Calculated properties

When In₃Al₃As₂Sb₄ (space group Cm) (uniaxial [001] strain of +2.25%) is calculated with GGA-PBE, the volume is 31.2 Å³/atom.
When CoNiGeSi (space group P2₁) (+2% equibiaxial strain in (001), other strain components zero) is calculated with GGA-PBE, the mean distance to the nearest neighbour is 2.387 Å, the shortest distance from Ge to its first shell of neighbours is 2.405 Å and the longest distance from Ge to its first shell of neighbours is 2.945 Å.
When AgZn₃SbO₆ (space group R3̄c) is calculated with GGA-PBEsol, the density is 6.393 g/cm³, the mean distance to the nearest neighbour is 1.963 Å, the lattice constant a is 8.886 Å, the lattice constant c is 11.89 Å and the mean distance from the Ag site to its 6 nearest neighbours is 2.463 Å.
We ran GGA-PBEsol on ordered Cd₀.₈Hg₀.₂Se (space group I4̄m2) and found that its shear modulus (Hill average) is 15.16 GPa, its Young's modulus (Hill average) is 41.45 GPa, its elastic constant C11 is 77.65 GPa, its elastic constant C12 is 32.67 GPa, its elastic constant C13 is 46.33 GPa and its elastic constant C33 is 62.96 GPa.
When CuPt-ordered GaAlAs2 (space group R3m) is calculated with GW (G0W0 from PBEsol), the calculated smallest direct gap is 1.439 eV.
When TaTiN (space group P4/nmm) is calculated with r²SCAN, the calculated band gap is 0.00 eV.
We ran GGA-PBEsol on La2NCl3 (space group Ibam) (-0.5% biaxial strain in the (001) plane) and found that its longest distance from Cl to its first shell of neighbours is 3.697 Å and its strain normal to the (001) plane is 0.256 %.
When Fe₃Ni₂ (space group P4/mmm) is calculated with SevenNet-0 (machine-learned potential), the volume is 11.4 Å³/atom.
We ran SCAN on SnC3 (space group P-4m2) and found that its energy of formation is 1.53 eV/atom.
When unstrained BaZrO3 (cubic perovskite, Pm-3m) is measured, the smallest direct gap is 4.86 eV (UV-visible transmittance). When cubic BaZrO₃ (+0.8% equibiaxial strain in (110)) is calculated with GGA-PBE, the calculated smallest direct gap is 3.302 eV.
When Na₇LiB₄O₁₀ (space group P1) is calculated with HSE06@PBE, the calculated band gap is 5.37 eV.
We ran optB88-vdW on Zr2NiZnAl2 (space group C2/m) (-3% biaxial strain in the (001) plane) and found that its calculated band gap is 0.00 eV.
When CoAg (space group P6₃/mmc) (moments aligned ferromagnetically) is calculated with GGA-PBEsol, the energy of formation is 0.45 eV/atom.
We ran GGA-PBE on ordered Sn₀.₇₅Ge₀.₂₅Te₂ (space group P2/m) (remark: doubtful: it includes the strain energy of another functional's geometry) and found that its energy of formation is -0.07 eV/atom.
We ran SevenNet-0 (machine-learned potential) on InBP2 (space group P-4m2) (+3% biaxial strain in the (001) plane, other dimensions held) and found that its lowest optical phonon at the zone centre (negative if imaginary) is 137.1 cm⁻¹.
We ran PET-OMat-S+D3(BJ) (machine-learned potential) on HfSnSe₄ (space group C2/m) (+2.4% equibiaxial strain in (100)) and found that its energy relative to the unstrained cell is 10.37 meV/atom and its mean in-plane stress, positive in tension is 2.525 GPa.